AlN (Fm-3m) was studied in HSE06+D3(BJ), where its calculated minimum direct band gap equals 7.221 eV. In the lab, AlN (F-43m) shows a smallest direct gap of 5.93 eV (film, spectroscopic ellipsometry).